Computed values

PBE gives α-cristobalite silica a computed widest DOS gap near the Fermi level EF of 5.643 eV and a computed HOMO-LUMO energy gap ΔEHL of 5.643 eV. Experimentally, SiO2 (quartz, P3121) has a band gap of 9.0 eV (approximate). HSE06 gives a neutral zinc vacancy (VZn) (site 2 of 2) in MgZn2O3 [P3m1] (biaxially strained by +0.75% in the (0001) plane ({111} in cubic notation), cell of 24 atoms) a computed widest DOS gap near the Fermi level EF of 1.848 eV, a computed HOMO-LUMO energy gap ΔEHL of 0.390 eV, a net spin magnetic moment per cell of 2 Bohr magnetons and a largest local magnetic moment (spin contribution) of 0.517 Bohr magnetons. In experiments on MgZn2O3 (alloy, P63mc), the band gap is 3.99 eV (film, optical transmission). HSE06 gives a neutral Ba vacancy in Ba2PbTiO6 [Cm] (30-atom cell) (remark: doubtful: the moment doesn't fit the electron count, so bands are partly filled on this k-mesh) a computed widest DOS gap near the Fermi level EF of 0.943 eV, a computed HOMO-LUMO energy gap ΔEHL of 0.000 eV, a net spin magnetic moment per cell of 0.999 Bohr magnetons and a largest local magnetic moment (spin contribution) of 0.403 Bohr magnetons. HSE06 gives a zirconium atom occupying a scandium lattice site (ZrSc) in ScAlSb2 [R3m] (1 in every 7 substituted) a computed widest DOS gap near the Fermi level EF of 0.922 eV, a computed HOMO-LUMO energy gap ΔEHL of 0.166 eV and a largest local magnetic moment (spin contribution) of 0.279 Bohr magnetons. PBE predicts that neutral germanium on the silicon site (GeSi) in SnSi2Ge3 [I-4m2] (30-atom simulation cell) has a computed widest DOS gap near the Fermi level EF of 0.270 eV and a computed HOMO-LUMO energy gap ΔEHL of 0.270 eV. HSE06@PBE predicts that a neutral oxygen vacancy (VO) (site 8 of 8) in Zn2InAl3O8 [P1] (28-atom simulation cell) has a computed widest DOS gap near the Fermi level EF of 2.873 eV and a computed HOMO-LUMO energy gap ΔEHL of 2.873 eV. r²SCAN predicts that a phosphorus atom occupying a selenium lattice site (PSe) (site 3 of 3) in Zn6S2Se3Te [Pm] (1 in every 6 substituted) has a computed widest DOS gap near the Fermi level EF of 1.555 eV and a computed HOMO-LUMO energy gap ΔEHL of 0.000 eV. RPBE predicts that GaAl4As5 [Cm] has a computed widest DOS gap near the Fermi level EF of 1.528 eV and a computed HOMO-LUMO energy gap ΔEHL of 1.528 eV. mBJ predicts that neutral lithium at an interstitial site (Li_i) in α-cristobalite-like carbon dioxide (24-atom simulation cell) has a computed widest DOS gap near the Fermi level EF of 3.579 eV and a computed HOMO-LUMO energy gap ΔEHL of 0.019 eV. PBE predicts that B substituting for C in 2H-SiC [P63mc] (under +1.5% of biaxial strain in the (0001) plane, 1 in 18) has a computed widest DOS gap near the Fermi level EF of 2.102 eV and a computed HOMO-LUMO energy gap ΔEHL of 0.000 eV. As measured, undoped SiC (2H, P63mc) has a band gap of 3.3 eV (indirect). B3LYP predicts that Sc3C2F [P-3m1] has a computed widest DOS gap near the Fermi level EF of 1.746 eV and a computed HOMO-LUMO energy gap ΔEHL of 1.746 eV. HSEsol gives an isolated sheet of Sb4Se3Te3 a computed widest DOS gap near the Fermi level EF of 0.925 eV and a computed HOMO-LUMO energy gap ΔEHL of 0.925 eV.